First-principles data

We ran HSE12s on CeIrSi (space group I4<sub>1</sub>md, No. 109) and found that its cell volume per atom is 19.6 Å^3/atom. Measurements on CeIrSi (P213) find a volume of 20.75 Å³/atom (diffraction).
We ran HSE on PdRu (space group P-6m2) (3 + 3 superlattice) and found that its cell volume per atom is 14.0 Å^3/atom.
We ran DFT-LDA on TaIrRhZn (space group I-4m2, No. 119) and found that its average DOS within approximately ±0.4 eV of the Fermi level is 0.309 states/eV per atom.
We ran PET-MAD-S 1.6 (machine-learned potential) on Cu4Sn2BiSb (space group P-6m2) (1 + 1 superlattice) and found that its enthalpy of formation is 0.04 eV per atom.
We ran rMS-RPBEl on TiFeIrAl (space group F-43m) and found that its directionally averaged hole effective mass (harmonic mean) is 0.381 m₀.
When NaAgCdS<sub>2</sub> (space group P3m1, No. 156) is calculated with r2SCAN-L, the enthalpy of formation is -0.74 eV per atom.
We ran r²SCAN on HfZrNi2Au2Al2 (space group P3m1) (1 + 1 superlattice) and found that its cell volume per atom is 16.3 Å^3/atom.
When KNbO3 (space group P4mm) is calculated with HSE06+BSE, the exciton binding energy (lowest direct state) is 0.520 eV, the E<sub>opt</sub> (first bright exciton) is 3.358 eV, the threshold energy for strong absorption (10 per micrometer) is 3.207 eV, the reflectance (589 nm) is 17.27 % and the refractive index at 589 nm is 2.422. When KNbO3 (Amm2) is measured, the refractive index is 2.2 (single crystal, at 633 nm).
We ran HSE06+D3 on a sheet of NiO2 (two layers, turned 180°, O over O) and found that its theoretical energy band gap is 2.93 eV.
When Nb2SnSiAs2 (space group P21/m) (2 + 2 superlattice) is calculated with DFT-LDA, the theoretical energy band gap is 0.00 eV.
We ran r²SCAN on Cu2ScAlO4 (space group R-3m) (2 + 2 superlattice) and found that its cell volume per atom is 11.4 Å^3/atom.
We ran HISS on wolframite-type magnesium wolframate and found that its electron band mass is 2.21 m₀.
When LuScSe<sub>2</sub> (space group P-3m1, No. 164) (4 + 4 superlattice) is calculated with PET-MAD-S 1.6 (machine-learned potential), the Hill-averaged shear modulus G<sub>H</sub> is 48.76 GPa, the E<sub>Hill</sub> is 123.4 GPa, the ν<sub>H</sub> is 0.266, the polycrystalline longitudinal sound velocity is 4.561 km s⁻¹, the transverse sound velocity v<sub>t</sub> of the polycrystalline aggregate is 2.576 km s⁻¹ and the θ<sub>D</sub>^el is 307.5 K.
We ran HSE on Ga2TeSSe (space group Cc) and found that its theoretical energy band gap is 2.52 eV.
When CuNiO<sub>2</sub> (space group Pmmm, No. 47) (1 + 1 superlattice) is calculated with r²SCAN, the average DOS within approximately ±0.4 eV of the Fermi level is 0.464 states/eV per atom, the Hill-averaged shear modulus G<sub>H</sub> is 40.38 GPa, the E<sub>Hill</sub> is 112.9 GPa, the ν<sub>H</sub> is 0.398, the polycrystalline longitudinal sound velocity is 6.166 km s⁻¹ and the transverse sound velocity v<sub>t</sub> of the polycrystalline aggregate is 2.541 km s⁻¹.
We ran SevenNet-l3i5 (machine-learned potential) on FeRuP<sub>2</sub> (space group Imm2, No. 44) (remark: doubtful: it relaxed to a cell whose proportions differ from the given one's by over 8%) and found that its enthalpy of formation is -0.39 eV per atom.
When Ba<sub>2</sub>CPNI<sub>2</sub> (space group Cm, No. 8) is calculated with HSE, the threshold energy for strong absorption (10 per micrometer) is 3.699 eV, the reflectance (589 nm) is 12.69 %, the refractive index at 589 nm is 2.107, the extinction coefficient at 589 nm is 0.000, the refractive index at 193 nm is 2.291 and the extinction coefficient at 193 nm is 0.998.
We ran GGA-PBEsol on Hf<sub>3</sub>GeN (space group Cmcm, No. 63) and found that its enthalpy of formation is -1.26 eV per atom.
We ran r²SCAN on IrPtAl2 (space group R-3m) (4 + 4 superlattice) and found that its theoretical energy band gap is 0.00 eV.
When TaZn<sub>2</sub>Tl (space group P4/mmm, No. 123) is calculated with r²SCAN, the enthalpy of formation is 0.24 eV per atom.
We ran rev-vdW-DF2 on Mo2Ni3Pt3 (space group R-3m) (2 + 2 superlattice) and found that its average DOS within approximately ±0.4 eV of the Fermi level is 1.321 states/eV per atom.
When Ta<sub>2</sub>Nb<sub>2</sub>C<sub>3</sub> (space group R-3m, No. 166) (2 + 2 superlattice) is calculated with GGA-PBEsol, the enthalpy of formation is -0.67 eV per atom.
When B2 MgLi is calculated with GGA-PBEsol, the enthalpy of formation is -0.07 eV per atom.
We ran rVV10 on CaRhSi (space group P4/nmm, No. 129) and found that its average DOS within approximately ±0.4 eV of the Fermi level is 0.539 states/eV per atom.
When PdNiGe (space group P4/nmm, No. 129) is calculated with GGA-PBEsol, the enthalpy of formation is -0.51 eV per atom.
When Ca2Pb4Te3Se3 (space group Pmmn) (2 + 2 superlattice) is calculated with SevenNet-0 (machine-learned potential), the compression modulus is 40 GPa.
When ordered CdSe<sub>0.5</sub>S<sub>0.5</sub> (space group P3m1, No. 156) (2 + 2 superlattice) is calculated with r²SCAN, the compression modulus is 56 GPa.
We ran GGA-PBEsol on RbKBa<sub>2</sub>P<sub>2</sub> (space group P-4m2, No. 115) (1 + 1 superlattice) and found that its cell volume per atom is 36.8 Å^3/atom.
When Mo<sub>3</sub>MnSn<sub>2</sub>C<sub>2</sub> (space group P3m1, No. 156) is calculated with PBEsol+DMFT, the theoretical energy band gap is 0.00 eV.
We ran GGA-PBEsol on CsZnP (space group P63/mmc) and found that its D<sub>calc</sub> is 4.629 g/cm3, its average nearest-neighbour interatomic distance is 2.802 Å, its lattice parameter along the a axis is 4.073 Å, its c-axis lattice parameter is 11.45 Å and its P–neighbour distance averaged over the 3 closest atoms is 2.352 Å.
When GdInAl2 (space group P4/mmm) is calculated with GGA-PBEsol, the elastic modulus C<sub>13</sub> is 35.46 GPa, the elastic modulus C<sub>33</sub> is 140.4 GPa, the elastic modulus C<sub>44</sub> is 51.59 GPa, the highest phonon frequency at q = 0 for the cell used in the calculation is 257.3 cm-1, the largest on-site spin moment is 7.005 Bohr magnetons and the ν<sub>H</sub> is 0.205.
When Mg<sub>4</sub>NiPdAl<sub>2</sub> (space group P-6m2, No. 187) (1 + 1 superlattice) is calculated with r2SCAN-L, the average DOS within approximately ±0.4 eV of the Fermi level is 0.345 states/eV per atom.